According to PBE+U, MnWP2O8 [P21/m] has an a-axis length of 5.036 Å, a cell length b of 6.035 Å, a unit-cell edge length c of 10.23 Å and an interaxial angle β in the conventional cell of 92.70 °.

At the DFT (PBE) level, Cu5In3O4 [C2/m] (20 GPa) shows a calculated density of 8.086 g/cm³, a ⟨dNN⟩ of 2.030 Å, a shortest center-to-vertex distance in the Cu coordination polyhedron of 1.848 Å, a distance from Cu to its farthest first-shell neighbor of 1.920 Å and a change in cell volume of -29.87 %.

At the DFT-LDA level, SSe3Sn6Te2 [Pm] shows an average volume per atom of 26.9 Å³ per atom.

According to rVV10, NiAs-type CuSn has a D(E) averaged from about 0.2 eV below to about 0.2 eV above EF of 0.341 states/eV per atom and an average Fermi velocity of 10.91 10⁵ m/s.

According to PET-MAD-S 1.6 (machine-learned potential), omega-titanium has an elastic modulus C44 of 50.24 GPa, a νH of 0.271, a longitudinal sound velocity vl (polycrystalline) of 6.193 km s⁻¹, an aggregate shear-wave velocity VS of 3.472 km s⁻¹ and a Debye characteristic temperature from elastic data of 446.3 K. When Ti (P6/mmm) is measured, the C44 is 70.5 GPa (300 K, measured polycrystal stiffness). When Ti (P63/mmc) is measured, the longitudinal speed of sound is 6070 m/s (298 K). When Ti (hcp, P63/mmc) is measured, the Poisson's ratio is 0.34. When Ti (phase not stated) is measured, the transverse speed of sound is 3125 m/s (polycrystal, 293 K, isotropic, unbounded solid). When Ti (α, A3, P63/mmc) is measured, the Debye temperature is 415 K.

At the optB88-vdW level, a sheet of W2TeSe3 shows a lowest zone-centre optic mode frequency (negative when imaginary) of 86.16 1/cm.

At the DFT (PBEsol) level, Ag3Al3AuSb [Pmm2] shows a calculated density of 8.252 g/cm³, a ⟨dNN⟩ of 2.690 Å, an a-axis length of 3.943 Å, a cell length b of 8.539 Å, a unit-cell edge length c of 4.323 Å and a d_avg (Al site to first-shell neighbours) of 2.932 Å.

According to DFT (PBEsol), a two-dimensional crystal of S2Se2SiSn (remark: doubtful) has an ionization potential (IP) of 6.08 eV.

At the DFT (PBEsol) level, Ti2HfCN2 [Immm] (-2.4% biaxial strain in the (100) plane) shows an average volume per atom of 9.9 Å³ per atom.

According to DFT (r2SCAN), tetragonal lead(II) titanate [P4mm] (4 GPa) has an average volume per atom of 12.4 Å³ per atom. As measured, PbTiO3 (P4mm) at ambient pressure has a volume of 12.68 Å³/atom (298 K, diffraction).

At the DFT (PBE) level, ordered Hf0.5Zr0.5Si2 [Pmma] shows an average volume per atom of 16.6 Å³ per atom.

At the DFT (PBEsol) level, LiZnNbO4 [P4122] (+1% biaxial strain in the (100) plane) shows an E_strain of 1.210 meV/atom and an average in-plane stress (σxx + σyy)/2 (tensile > 0) of 2.108 GPa.

At the PBE+SOC level, As2Ga2ScTa [F222] shows a D(E) averaged from about 0.2 eV below to about 0.2 eV above EF of 0.393 states/eV per atom.

According to rigid-ion Morse (force field), BaCaTi2O6 [P4/mmm] (+2.25% uniaxial strain along [100], other dimensions held) has an E_strain of 4.385 meV/atom and a uniaxial normal stress (compression negative) of 4.965 GPa.

At the DFT (PBE) level, orthorhombic NiSiTi (6 GPa) shows an average volume per atom of 12.8 Å³ per atom. Experimentally, NiSiTi (Pnma) at ambient pressure has a volume of 13.19 Å³/atom (diffraction).

At the DFT (r2SCAN) level, Ag3Cu3Sn2 [Pm] shows an average volume per atom of 16.6 Å³ per atom.

According to DFT (PBE), GeHg2 [I41/amd] has a D(E) averaged from about 0.2 eV below to about 0.2 eV above EF of 0.450 states/eV per atom.

At the DFT-LDA level, ordered Mg0.75Zn0.25Se [P4/mmm] shows a calculated density of 4.906 g/cm³, a ⟨dNN⟩ of 2.649 Å, an a-axis length of 3.788 Å, a unit-cell edge length c of 10.72 Å and an average of the 6 shortest interatomic distances from the Se site of 2.679 Å.

According to GW (G0W0 from PBEsol), 3R-WS2 [R3m] (at 0.5 GPa) has a theoretical energy band gap of 1.24 eV. In the lab, WS2 (3R, R3m) at ambient pressure shows an optical gap of 2.07 eV.

According to PET-OMat-S (machine-learned potential), GeMgSSe [R3m] (remark: without LO-TO splitting) has a maximum zone-center phonon frequency (no LO-TO splitting) of 255 1/cm.

According to DFT (PBEsol), BiInN4Sc2 [P4/mmm] ((001) biaxial strain, ε = -2%) has an average volume per atom of 12.6 Å³ per atom.

At the bond-order (force field) level, ordered CdSe0.5Te0.5 [P3m1] shows a B0 of 43 GPa.

According to DFT (PBEsol), β-carborundum (under uniaxial strain of +1% in the [001] direction) has an average volume per atom of 10.5 Å³ per atom. In experiments on unstrained SiC (F-43m), the volume is 10.35 Å³/atom (diffraction).

According to DFT (PBEsol), Co4NbTi [F-43m] has a heat of formation of -0.25 eV per atom.

According to PET-OMat-S (machine-learned potential), KAlO2 [Fd-3m] has an average volume per atom of 16.4 Å³ per atom. In experiments on KAlO2 (Pbca), the volume is 14.35 Å³/atom (300 K, diffraction).

At the DFT (PBEsol) level, a sheet of SnSSe (+1% biaxial strain in its plane) (remark: doubtful) shows a CBM depth below vacuum of 5.44 eV.

According to DFT (PBEsol), Al2Th3 [P4/mbm] ((001) biaxial strain, ε = +3%) has a lowest zone-centre optic mode frequency (negative when imaginary) of 30.82 1/cm.

According to GW (G0W0 from PBE), nantokite (copper monochloride) has a theoretical direct band gap of 1.185 eV. Experiment gives CuCl (F-43m) a band gap of 3.4 eV (4 K).

At the DFT (PBEsol) level, ordered Hf0.5Zr0.5O2 [Pmmn] (3 GPa) shows a theoretical direct band gap of 4.195 eV.

According to rSCAN, Co2Ge4NiPd [Pm] (lattice parameters set to Pt2PdNiGe4 values) has a D(E) averaged from about 0.2 eV below to about 0.2 eV above EF of 0.378 states/eV per atom.

According to DFT-LDA, B4GeZn [Pmmm] (6 GPa) has an average volume per atom of 8.9 Å³ per atom.

According to MACE-MPA-0 (machine-learned potential), C5NbTa2Ti2 [R3m] ((10-10) in-plane biaxial strain of +1%, no out-of-plane cell relaxation) has an E_strain of 4.992 meV/atom and an average in-plane stress (σxx + σyy)/2 (tensile > 0) of 7.194 GPa.